Simulation summary

| compound | symmetry | system | measured | theory | remark | result |
|---|---|---|---|---|---|---|
| Pt₃TeS₂Se₃ | - | atomically thin sheet, in-plane εxx = εyy = -2% | - | rSCAN | - | computed smallest direct gap 1.506 eV |
| Pb₄SnS₃Te₂ | I4mm, tetragonal | - | - | SevenNet-0 (machine-learned potential) | - | volume 30.1 Å³ per atom |
| ScIn2BN4 | P3m1 | - | - | DFT (r2SCAN) | - | hole mass (harmonic mean over directions) 0.459 m_e |
| GaAlNAs | P3m1, trigonal | - | - | DFT (PBE) | - | density of states within about 0.2 eV of the Fermi level 0.100 states/eV per atom |
| HInO₂ | Pmn2₁, orthorhombic | - | volume 9.80 Å³/atom (diffraction) | r2SCAN+D4 | - | volume 10.0 Å³ per atom |
| Cd5ZnS6 | P3m1 | +1% biaxial strain in the (0001) plane | - | hybrid DFT (HSE06) | - | computed band gap 2.37 eV |
| Ga₅InP₆ | P3m1, trigonal | - | - | PET-MAD-S 1.6 (machine-learned potential) | - | energy of formation -0.48 eV per atom |
| TiSnAs₂Te₂ | Imm2, orthorhombic | - | - | optB88-vdW | - | volume 25.6 Å³ per atom |
| ZrS2 | - | sheet, +4.8% uniaxial strain in its plane, at right angles to a shortest lattice vector, other dimensions held | - | DFT-LDA | - | electron affinity 5.39 eV |
| anti-CdCl2-type Cs₂O | R3̄m, rhombohedral | - | smallest direct gap 2.2 eV (powder, 4.2 K, optical absorption) | PBE0 | - | computed smallest direct gap 3.305 eV |
| Rb2ScAgCl6 | P4/mmm | on the lattice of Cs2ScAgCl6 | - | DFT (PBEsol) | - | computed band gap 1.80 eV |
| FeAl₆ | Cmcm, orthorhombic | - | - | MS2 | - | density of states within about 0.4 eV of the Fermi level 0.319 states/eV per atom |
| PbZnSeTe | P3m1, trigonal | - | - | DFT (PBE) | - | volume 33.2 Å³ per atom |
| β-quartz SiO₂ | - | +2.4% (0001) biaxial strain | - | SevenNet-0 (machine-learned potential) | - | energy relative to the unstrained cell 6.880 meV/atom; mean in-plane stress, positive in tension 3.268 GPa |
| Ga₃Al₃N₅As | Cm, monoclinic | +2% biaxial strain in (001), no Poisson relaxation | - | MACE-MPA-0 (machine-learned potential) | - | energy relative to the unstrained cell 10.27 meV/atom; mean in-plane stress, positive in tension 6.157 GPa |
| InGaAlP₃ | Imm2, orthorhombic | - | - | MACE-MPA-0 (machine-learned potential) | - | lowest optical phonon at the zone centre (negative if imaginary) 76.81 cm⁻¹ |
| rutile NiF₂ | P4₂/mnm, tetragonal | - | ordered moment 1.99 μB (rutile, powder, for Ni, neutron diffraction) | PBE+U | - | largest spin moment on one atom 1.790 μB |
| HfSnS₄ | P3̄m1, trigonal | - | - | PBE+D3(BJ) | - | lattice constant a 3.635 Å; lattice constant c 11.59 Å; density 5.329 g/cm³; mean distance to the nearest neighbour 2.560 Å |
| Cd₃SeTe₂ | P3m1, trigonal | - | - | DFT (PBE) | - | volume 34.0 Å³ per atom |
| In₂NAs | P3m1, trigonal | +0.5% (0001) biaxial strain | - | DFT (PBE) | - | density of states within about 0.2 eV of the Fermi level 0.200 states/eV per atom; energy relative to the unstrained cell 0.334 meV/atom; mean in-plane stress, positive in tension 0.588 GPa |
| ordered Sc₀.₅Ga₀.₅N | R3̄m, rhombohedral | using the ScInN₂ cell parameters | - | GW (G0W0@PBE) | - | computed band gap 2.54 eV |
| HfZr₂SiO₈ | I4̄, tetragonal | - | - | WC | - | mean electron mass 2.71 electron masses |
| TiTaN₂ | P6̄m2, hexagonal | under 4 GPa | - | DFT-LDA | - | volume 9.6 Å³ per atom |
| Mg₃PSb | Pmm2, orthorhombic | - | - | PET-OMAD-S (machine-learned potential) | - | lowest optical phonon at the zone centre (negative if imaginary) 70.48 cm⁻¹ |
| ordered Sn₀.₅Ge₀.₅ | F222, orthorhombic | - | - | GFN1-xTB (tight binding) | - | volume 20.4 Å³ per atom |
| HfTaNb₂N₄ | R3̄m, rhombohedral | - | - | MACE-MPA-0 (machine-learned potential) | - | elastic constant C44 144.6 GPa |
| TiZn₂ Laves phase | - | - | - | DFT (r2SCAN) | doubtful | density of states within about 0.4 eV of the Fermi level 1.035 states/eV per atom |
| A-La₂O₃ | - | +1% biaxial strain in (0001), no Poisson relaxation | unstrained La2O3 (hexagonal, P-3m1): band gap 5.8 eV | PBE+D3(BJ) | - | computed band gap 3.75 eV |
| NaFeO₂ | R3̄m, rhombohedral | +1.6% axial strain in the [0001] direction | unstrained NaFeO2 (Pna21): volume 13.60 Å³/atom (diffraction) | CHGNet 0.3.0 (machine-learned potential) | - | volume 11.1 Å³ per atom |
| Ti₄AlSi₃ | Pm, monoclinic | -2.4% (010) biaxial strain | - | DFT (PBEsol) | - | density of states within about 0.2 eV of the Fermi level 0.516 states/eV per atom; energy relative to the unstrained cell 14.98 meV/atom; mean in-plane stress, positive in tension -6.726 GPa |
| μ-Ta₇Fe₆ | - | FM spin arrangement | - | DFT (PBEsol) | - | density of states within about 0.4 eV of the Fermi level 1.053 states/eV per atom; spin polarisation near the Fermi level -9.93 %; largest spin moment on one atom 1.339 μB |
| CdHgBe₂S₄ | P3m1, trigonal | - | - | hybrid DFT (HSE06) | - | computed smallest direct gap 1.889 eV |